{"formula": "orthorhombic Y2TaP3O", "sg": "Immm, orthorhombic", "xc": "SevenNet-0 (machine-learned potential)", "average volume per atom [Å³ per atom]": 20.3}
{"formula": "orthorhombic SiSe2", "sg": "C2221, orthorhombic", "xc": "PBEsol+D3(BJ)", "average volume per atom [Å³ per atom]": 26.0, "expt.": "SiSe2 (Ibam): volume 28.28 Å³/atom (diffraction)"}
{"formula": "tetragonal Ag2CuInS4", "sg": "I-42m, tetragonal", "xc": "DFT-r2SCAN", "average volume per atom [Å³ per atom]": 21.9}
{"formula": "orthorhombic Hf2Mn2N", "sg": "Cmmm, orthorhombic", "xc": "DFT-HSE06", "remark": "doubtful", "average volume per atom [Å³ per atom]": 16.0}